Calculated properties

We ran PBE+D3(BJ) on zinc blende AlN and found that its theoretical widest gap near the Fermi level is 3.297 eV and its theoretical gap between filled and empty levels is 3.297 eV. Measurements on it find a band gap of 5.34 eV (zinc blende, indirect).
We ran rev-vdW-DF2 on Mo₄S₂SeTe₅ (space group Pm) and found that its theoretical widest gap near the Fermi level is 0.546 eV and its theoretical gap between filled and empty levels is 0.546 eV.
When B substituting for C in zinc-blende SnC (space group F-43m) (25% B) is calculated with DFT-PBE (remark: doubtful), the theoretical widest gap near the Fermi level is 0.274 eV.
When S_N in GeSi₂N₄ (space group I4₁/amd) (1 out of 16) is calculated with revPBE+D3(BJ), the theoretical widest gap near the Fermi level is 1.193 eV and the theoretical gap between filled and empty levels is 0.000 eV.
We ran PBE+D3(BJ) on a neutral Hf interstitial in HfO2 (space group P-3m1) (27-atom cell) (remark: doubtful: the moment doesn't fit the electron count, so bands are partly filled on this k-mesh) and found that its theoretical widest gap near the Fermi level is 3.650 eV and its theoretical gap between filled and empty levels is 0.000 eV. Experimentally, undoped HfO2 (monoclinic, P21/c) has a band gap of 6.0 eV (approximate).
When neutral Alᵢ in Al₄Sb₃P (space group P-43m) (supercell of 32 atoms) is calculated with DFT-PBEsol, the theoretical widest gap near the Fermi level is 0.572 eV and the theoretical gap between filled and empty levels is 0.000 eV.
When Ni_Zn (site 1 of 3) in Mg₃Zn₅O₈ (space group Amm2) (x_Ni = 20%) is calculated with HSE03, the theoretical widest gap near the Fermi level is 1.320 eV, the theoretical gap between filled and empty levels is 1.320 eV, the net spin moment of the cell is 2 μB and the largest spin moment on one atom is 1.722 μB.
When neutral V_H (12-fold site) in Sr₂H₃I (space group P-3m1) (supercell of 24 atoms) is calculated with DFT-HSE06, the theoretical widest gap near the Fermi level is 2.109 eV, the theoretical gap between filled and empty levels is 0.410 eV, the net spin moment of the cell is 0.998 μB and the largest spin moment on one atom is 0.026 μB.
We ran HSE06@PBE on a neutral Al-on-Ga antisite (site 2 of 2) in Ga3AlP4 (space group Pmm2) (32-atom cell) and found that its theoretical widest gap near the Fermi level is 2.277 eV and its theoretical gap between filled and empty levels is 2.277 eV.
When Ba2SnS4 (space group P21/c) is calculated with HSE06@PBE, the theoretical widest gap near the Fermi level is 2.836 eV and the theoretical gap between filled and empty levels is 2.836 eV.
When Mg₃GaAlO₆ (space group R3m) is calculated with HSE03, the theoretical widest gap near the Fermi level is 4.569 eV and the theoretical gap between filled and empty levels is 4.569 eV.
When neutral V_Al (site 4 of 5) in InAl₅As₆ (space group Cm) (supercell of 36 atoms) is calculated with DFT-HSE06, the theoretical widest gap near the Fermi level is 1.413 eV, the theoretical gap between filled and empty levels is 0.000 eV, the net spin moment of the cell is 1 μB and the largest spin moment on one atom is 0.147 μB.
When neutral As_Al in cubic AlAs (supercell of 32 atoms) is calculated with PBE+D3(BJ) (remark: doubtful: the k-points may have missed a band edge, or a crossing of bands), the theoretical widest gap near the Fermi level is 0.546 eV. In the lab, undoped AlAs (F-43m) shows a band gap of 2.2 eV (298 K).
When a neutral H interstitial in Ge3Si3N8 (space group P31c) (28-atom cell) is calculated with DFT (LDA), the theoretical widest gap near the Fermi level is 3.273 eV and the theoretical gap between filled and empty levels is 0.000 eV.
When ScGa₂AlN₄ (space group P-42m) is calculated with DFT-PBEsol, the theoretical widest gap near the Fermi level is 2.528 eV and the theoretical gap between filled and empty levels is 2.528 eV.
When GeSe₂ (space group I-42d) is calculated with DFT-HSE06, the theoretical widest gap near the Fermi level is 2.519 eV and the theoretical gap between filled and empty levels is 2.519 eV. When GeSe2 (amorphous) is measured, the optical gap is 2.2 eV (optical absorption).
When neutral Csᵢ in CsRb₃H₄ (space group Pm-3m) (supercell of 32 atoms) is calculated with DFT-PBE, the theoretical widest gap near the Fermi level is 2.417 eV and the theoretical gap between filled and empty levels is 0.000 eV.
We ran DFT-HSE06 on SnSi4C5 (space group Cm) and found that its theoretical widest gap near the Fermi level is 1.813 eV and its theoretical gap between filled and empty levels is 1.813 eV.
When SnSSe (space group C2) is calculated with MS2, the theoretical widest gap near the Fermi level is 0.909 eV and the theoretical gap between filled and empty levels is 0.909 eV. As measured, SnSSe (alloy, P-3m1) has a band gap of 1.59 eV (nanostructure, diffuse reflectance).
We ran DFT-HSE06 on WMoS₂Se₂ (space group P3m1) and found that its theoretical widest gap near the Fermi level is 1.264 eV and its theoretical gap between filled and empty levels is 1.264 eV. In experiments on WMoS2Se2 (alloy, P63/mmc), the optical gap is 1.74 eV (nanostructure, UV-Vis absorbance).
When neutral V_Si in Hf₃Si₃N₈ (space group R3) (supercell of 28 atoms) is calculated with DFT-PBEsol, the theoretical widest gap near the Fermi level is 2.155 eV and the theoretical gap between filled and empty levels is 0.000 eV.
We ran DFT-HSE06 on neutral V_Cd (site 6 of 6) in Cd₆SSe₄Te (space group P3m1) (supercell of 36 atoms) (remark: doubtful: the moment doesn't fit the electron count, so bands are partly filled on this k-mesh) and found that its theoretical widest gap near the Fermi level is 1.151 eV, its theoretical gap between filled and empty levels is 0.000 eV, its net spin moment of the cell is 1 μB and its largest spin moment on one atom is 0.230 μB.
When Bi_Si in SiO₂ (space group R32) (1 out of 9) is calculated with DFT-PBE, the theoretical widest gap near the Fermi level is 3.432 eV and the theoretical gap between filled and empty levels is 0.406 eV. As measured, undoped SiO2 (amorphous, fused silica) has a band gap of 9.0 eV (298 K).
When neutral V_Se in α-GeSe (supercell of 32 atoms) is calculated with HSE06@PBE, the theoretical widest gap near the Fermi level is 0.925 eV and the theoretical gap between filled and empty levels is 0.925 eV. In experiments on undoped GeSe (orthorhombic, Pnma), the band gap is 1.16 eV.
When neutral V_Ge (site 1 of 2) in HfZrGe₂O₈ (space group I-4) (supercell of 24 atoms) is calculated with HSE06@PBE, the theoretical widest gap near the Fermi level is 3.336 eV, the theoretical gap between filled and empty levels is 1.958 eV, the net spin moment of the cell is 4 μB and the largest spin moment on one atom is 0.428 μB.
We ran DFT-r2SCAN on MgCd2S3 (space group P63mc) and found that its theoretical widest gap near the Fermi level is 2.134 eV and its theoretical gap between filled and empty levels is 2.134 eV.
We ran DFT-HSE06 on Y2AlInN4 (space group R3m) and found that its theoretical widest gap near the Fermi level is 2.013 eV and its theoretical gap between filled and empty levels is 2.013 eV.
We ran DFT-HSE06 on S_N (site 1 of 2) in β-Si₃N₄ (space group P6₃/m) (1 out of 24) and found that its theoretical widest gap near the Fermi level is 3.496 eV, its theoretical gap between filled and empty levels is 0.927 eV, its net spin moment of the cell is 1 μB and its largest spin moment on one atom is 0.037 μB. Experiment gives undoped Si3N4 (amorphous) a band gap of 5.0 eV (298 K).
When Ga substituting for Sn in ZnSnO3 (space group C2/m) (16.7% Ga) is calculated with DFT-HSE06, the theoretical widest gap near the Fermi level is 2.089 eV, the theoretical gap between filled and empty levels is 0.961 eV, the net spin moment of the cell is 1 μB and the largest spin moment on one atom is 0.514 μB. Experiment gives undoped ZnSnO3 (R-3) a band gap of 3.7 eV (powder, optical absorption).
We ran HSE06@PBE on a neutral Te vacancy in Ge2STe (space group Pm) (under +0.8% of biaxial strain in the (001) plane (on the ordered crystal's own axes), 32-atom cell) and found that its theoretical widest gap near the Fermi level is 0.870 eV and its theoretical gap between filled and empty levels is 0.870 eV.
We ran DFT-PBEsol on Ga_Si (site 1 of 2) in LuSi₂NbO₈ (space group I-4m2) (1 out of 6) (remark: doubtful) and found that its theoretical widest gap near the Fermi level is 2.572 eV.
When neutral V_Cu (site 4 of 4) in InCu₇O₄ (space group P2/m) (supercell of 24 atoms) is calculated with PBE+U+D3(BJ), the theoretical widest gap near the Fermi level is 0.527 eV and the theoretical gap between filled and empty levels is 0.000 eV.